We ran hybrid DFT (HSE06) on LaTiPd2Zn (space group I-4m2, No. 119) (remark: without LO-TO splitting) and found that its highest optical phonon frequency at Γ is 209 cm^-1.
We ran HISS+SOC on La3CoSn (space group Pm-3m, No. 221) (remark: without LO-TO splitting) and found that its highest optical phonon frequency at Γ is 124 cm^-1.
We ran hybrid DFT (HSE06) on KCsO (space group P4/nmm, No. 129) (remark: without LO-TO splitting) and found that its highest optical phonon frequency at Γ is 349 cm^-1.
When SnTe (space group Cmcm) is calculated with r2SCAN+D3(BJ) (remark: without LO-TO splitting), the highest optical phonon frequency at Γ is 205 cm^-1.
When MgTi2Mo (space group P4/mmm) is calculated with HISS (remark: without LO-TO splitting), the highest optical phonon frequency at Γ is 324 cm^-1.
When CsNbCl6 (cesium hexachloroniobate(V)) (space group R-3, No. 148) (8 GPa) is calculated with DFT (PBEsol) (remark: without LO-TO splitting), the highest optical phonon frequency at Γ is 394 cm^-1.
When Ga2B4As3Sb3 (space group P3m1) is calculated with PET-OMat-S (machine-learned potential) (remark: without LO-TO splitting), the highest optical phonon frequency at Γ is 636 cm^-1.
When AuCu2SbS4 (space group I-42m, No. 121) is calculated with PET-MAD-S 1.6 (machine-learned potential) (remark: without LO-TO splitting), the highest optical phonon frequency at Γ is 321 cm^-1.
When VNi2Si2 (space group I4/mmm, No. 139) is calculated with hybrid DFT (HSE06) (remark: without LO-TO splitting), the highest optical phonon frequency at Γ is 589 cm^-1.
When MgMn3Se2Te2 (space group P3m1) (at 8 GPa) is calculated with CHGNet 0.3.0 (machine-learned potential) (remark: without LO-TO splitting), the highest optical phonon frequency at Γ is 399 cm^-1.
We ran DFT (PBEsol) on HfMoGe (space group Pnma, No. 62) ((100)-plane biaxial strain: +1.5%) (remark: without LO-TO splitting) and found that its highest optical phonon frequency at Γ is 296 cm^-1.
We ran DFT (r2SCAN) on Cu2Ga2SeTe3 (space group C2, No. 5) (remark: without LO-TO splitting) and found that its highest optical phonon frequency at Γ is 222 cm^-1.
We ran hybrid DFT (HSE06) on Al4CO4 (aluminum tetraoxycarbide) (space group Cmc2_1, No. 36) (remark: without LO-TO splitting) and found that its highest optical phonon frequency at Γ is 920 cm^-1.
We ran DFT (r2SCAN) on Cs3Li2I5 (space group Imm2, No. 44) (remark: without LO-TO splitting) and found that its highest optical phonon frequency at Γ is 315 cm^-1.
When 2H-silicon (uniaxial strain ε = +0.5% along [0001]) is calculated with GFN1-xTB (tight binding) (remark: without LO-TO splitting), the highest optical phonon frequency at Γ is 438 cm^-1. In experiments on unstrained Si (4-layer polytype, P63/mmc), the highest zone-centre phonon is 516 cm⁻¹ (powder, Raman at room temperature).
When CdInSbSe (space group R3m, No. 160) is calculated with DFT (r2SCAN) (remark: without LO-TO splitting), the highest optical phonon frequency at Γ is 188 cm^-1.
When AlGa2PSb2 (space group I-4m2, No. 119) is calculated with DFT-LDA (remark: without LO-TO splitting), the highest optical phonon frequency at Γ is 360 cm^-1.
When 2H-CuAlO2 (space group P63/mmc) (+0.8% biaxial strain in the (10-10) plane) is calculated with HSEsol (remark: without LO-TO splitting), the highest optical phonon frequency at Γ is 875 cm^-1. When unstrained CuAlO2 (rhombohedral delafossite, R-3m) is measured, the highest zone-centre phonon is 767.2 cm⁻¹ (Raman spectroscopy).
We ran MACE-MPA-0 (machine-learned potential) on alpha-diplatinum silicide (uniaxial strain ε = +2% along [001]) (remark: without LO-TO splitting) and found that its highest optical phonon frequency at Γ is 308 cm^-1.
We ran GFN1-xTB (tight binding) on InGa4P3As2 (space group R3m, No. 160) (remark: without LO-TO splitting) and found that its highest optical phonon frequency at Γ is 363 cm^-1.
We ran DFT (r2SCAN) on Sn3Pb2Si3 (space group Amm2) (at 2 GPa) (remark: without LO-TO splitting) and found that its highest optical phonon frequency at Γ is 407 cm^-1.
When ScI3 (scandium iodide) (space group R-3, No. 148) ((0001)-plane biaxial strain: +3%, cell clamped out of plane) is calculated with HSE06+D3 (remark: without LO-TO splitting), the highest optical phonon frequency at Γ is 251 cm^-1.
We ran DFT (r2SCAN) on skutterudite iridium triantimonide ((111)-plane biaxial strain: -1.6%) (remark: without LO-TO splitting) and found that its highest optical phonon frequency at Γ is 219 cm^-1.
We ran SevenNet-0+D3(BJ) (machine-learned potential) on HgZn3Se2Te2 (space group P3m1) (+3% uniaxial strain along [11-20]) (remark: without LO-TO splitting) and found that its highest optical phonon frequency at Γ is 204 cm^-1.